DFT results

We ran DFT-PBEsol on the (10-10) surface of Ti3Cu4Ge2 in P-62m (10.6 Å film) and found that its DOS within ~0.2 eV of E_F is 0.700 states/eV per atom.

We ran DFT-r2SCAN on the (10-10) surface of BaCa6 in R-3 (4.7 Å film) and found that its DOS within ~0.2 eV of E_F is 1.688 states/eV per atom.

When the Ti₆TaIn₅(010) surface in Cmmm, orthorhombic (slab thickness = 13.1 Å) is calculated with OFR2 (remark: doubtful: it includes the strain energy of another functional's geometry), the surface energy γ is 1.35 J m-2.

When Pd₆SiSb₂ in P-62m, hexagonal is calculated with DFT-PBEsol (remark: without LO-TO splitting), the highest optical phonon frequency at Γ is 345 cm-1.

When the α-PbO₂(010) surface (slab thickness = 11.9 Å) is calculated with DFT-PBEsol, the E_vac − E_VBM is 7.32 eV.

When a substitutional Ge impurity at the Mg site in Mg₂Si in Fm-3m, cubic (1 in every 16 substituted) is calculated with TASK, the theoretical occupied-unoccupied gap is 0.000 eV.

When the (100) surface of Y5InSe4 in I4/m (9.2 Å film) is calculated with PET-OMat-S (machine-learned potential), the surface energy γ is 0.65 J m-2.

When the ordered Ba₀.₇₅Ca₀.₂₅(11-20) surface in P-6m2, hexagonal (slab thickness = 8.4 Å) is calculated with DFT-HSE06 (remark: doubtful: a label or description may not fit the structure that was computed), the DOS within ~0.2 eV of E_F is 1.058 states/eV per atom.

When the Pb₄SnSe₄Te(010) surface in Cm, monoclinic (slab thickness = 4.3 Å) is calculated with HSE12s, the theoretical smallest direct gap is 1.787 eV. In experiments on bulk Pb4SnSe4Te (alloy, Fm-3m), the band gap is 0.14 eV (300 K, handbook value).

When vacancy-ordered double perovskite Rb₂TiBr₆ is calculated with DFT-HSE06, the formation enthalpy is -1.69 eV per atom. Measurements on it find a formation enthalpy of -1517 kJ/mol.

We ran DFT-PBEsol on Mg₄PtSi₂ in R-3m, rhombohedral (remark: without LO-TO splitting) and found that its highest optical phonon frequency at Γ is 369 cm-1.

When ordered Cd₀.₆Zn₀.₄Se₀.₆Te₀.₂S₀.₂ in Cm, monoclinic is calculated with DFT-r2SCAN, the CBM effective mass is 0.11 m₀.